CdCl$_{2}$ (cadmium(II) chloride) [Fm$\bar{3}$m, cubic]; PBE+D3 (remark: doubtful: it includes the strain energy of another functional's geometry); E$_{f}$: -0.96 eV per atom [lab value: CdCl2 (C19, R-3m): formation enthalpy = -389 kJ/mol (298 K)]
ordered In$_{0.25}$Ga$_{0.75}$Se [P3m1, trigonal]; optB86b-vdW (remark: doubtful: it includes the strain energy of another functional's geometry); E$_{f}$: -0.53 eV per atom
Li$_{4}$WO$_{4}$ [I4/m, tetragonal]; MS2 (remark: doubtful: it includes the strain energy of another functional's geometry); E$_{f}$: -2.03 eV per atom
B$_{2}$Al$_{3}$P$_{2}$As$_{3}$ [Imm2, orthorhombic]; revTPSS; E$_{f}$: -0.13 eV per atom
GeS$_{2}$O$_{6}$ [P2$_{1}$/c, monoclinic]; PBE+D3(BJ) (remark: doubtful: it includes the strain energy of another functional's geometry); E$_{f}$: -1.24 eV per atom
Ga3AlP2Sb2 [Pmm2]; PBE; E$_{f}$: -0.24 eV per atom
Sb2Sn2O7 [Fd-3m]; r2SCAN+D3(BJ)-ATM; E$_{f}$: -1.49 eV per atom
FeVO4 [Immm]; PBE; E$_{f}$: -1.80 eV per atom [lab value: FeVO4 (P-1): formation enthalpy = -277.72 kcal/mol (298 K)]
YScO$_{3}$ (yttrium scandate) [P2/m, monoclinic]; LDA (remark: doubtful: it includes the strain energy of another functional's geometry); E$_{f}$: -3.84 eV per atom
EuNd$_{3}$Co$_{3}$Ge$_{8}$ [Pmm2, orthorhombic]; PBE+U; E$_{f}$: -0.60 eV per atom
Th2BiPTe2 [P-4m2]; r2SCAN; E$_{f}$: -1.16 eV per atom
YTaO4 [P-4m2]; RPBE (remark: doubtful: it includes the strain energy of another functional's geometry); E$_{f}$: -2.81 eV per atom [lab value: YTaO4 (M' monoclinic, P2/c): formation enthalpy = -2067 kJ/mol (powder, 298 K, oxide melt solution calorimetry with literature oxide enthalpies)]
ordered LuInAl$_{0.5}$Ga$_{0.5}$N$_{3}$ [Pm, monoclinic]; PW91 (remark: doubtful: it includes the strain energy of another functional's geometry); E$_{f}$: -0.69 eV per atom
ordered CuZnAs$_{0.25}$P$_{0.75}$ [P$\bar{4}$3m, cubic]; r2SCAN; E$_{f}$: -0.11 eV per atom
Mn$_{2}$AlP$_{2}$ [Cmmm, orthorhombic]; PBEsol (remark: doubtful: it includes the strain energy of another functional's geometry); E$_{f}$: -0.01 eV per atom
AlB$_{7}$N$_{8}$ [Imm2, orthorhombic]; PET-OMAD-S (machine-learned potential) (remark: doubtful: it includes the strain energy of another functional's geometry); E$_{f}$: -1.05 eV per atom
Fe$_{2}$GaAs [P2$_{1}$, monoclinic]; LDA (remark: doubtful); E$_{f}$: -0.25 eV per atom
PdTl$_{2}$Si$_{2}$ [P$\bar{3}$m1, trigonal]; PBE (remark: doubtful: it includes the strain energy of another functional's geometry); E$_{f}$: 0.23 eV per atom
TaTiN$_{2}$ [P$\bar{6}$, hexagonal]; TPSS (remark: doubtful: it includes the strain energy of another functional's geometry); E$_{f}$: -1.34 eV per atom
polar orthorhombic zirconium dioxide; PBEsol; E$_{f}$: -3.53 eV per atom [lab value: ZrO2 (phase not stated): formation enthalpy = -259 kcal/mol, or -3.74 eV/atom (298 K)]
La$_{2}$Au$_{2}$GeIn [P3m1, trigonal]; PBE; E$_{f}$: -0.76 eV per atom
ordered Ta$_{0.4}$Nb$_{0.6}$P [C2/m, monoclinic]; r2SCAN; E$_{f}$: -0.64 eV per atom
CsPd$_{2}$O$_{3}$ [R$\bar{3}$m, rhombohedral]; RPBE (remark: doubtful: it includes the strain energy of another functional's geometry); E$_{f}$: -0.76 eV per atom
Fe₆NdTe₈ [R-3]; PBE; E$_{f}$: -0.42 eV per atom
C14 Laves phase YbMg$_{2}$; MACE-MPA-0 (machine-learned potential); E$_{f}$: -0.09 eV per atom [lab value: formation enthalpy = -41 kJ/mol (by high-temperature drop calorimetry)]
Mo$_{2}$IrCu [Pmm2, orthorhombic]; PET-OMAD-S (machine-learned potential); E$_{f}$: -0.05 eV per atom
ZrN (zirconium mononitride) [P6$_{3}$/mmc, hexagonal], started as P-3m1; PBEsol; E$_{f}$: -1.92 eV per atom [lab value: ZrN (Fm-3m): formation enthalpy = -365.3 kJ/mol (298.15 K)]
ordered Ge$_{0.25}$Si$_{0.75}$O$_{2}$ [P312, trigonal], P312 order with 38% unlike pairs; MACE-MPA-0 (machine-learned potential); E$_{f}$: -2.67 eV per atom
W$_{3}$Mo$_{3}$Co$_{7}$ [R3m, rhombohedral]; MACE-MPA-0 (machine-learned potential); E$_{f}$: -0.03 eV per atom
GeSi$_{3}$C$_{3}$Sn [Pm, monoclinic]; PET-MAD-S 1.6 (machine-learned potential); E$_{f}$: 0.41 eV per atom
SrZnHf$_{2}$O$_{6}$ [P4/mmm, tetragonal]; MACE-MPA-0 (machine-learned potential); E$_{f}$: -2.84 eV per atom
Cd$_{3}$Be$_{3}$S$_{5}$Se [P3m1, trigonal]; PBEsol; E$_{f}$: -0.70 eV per atom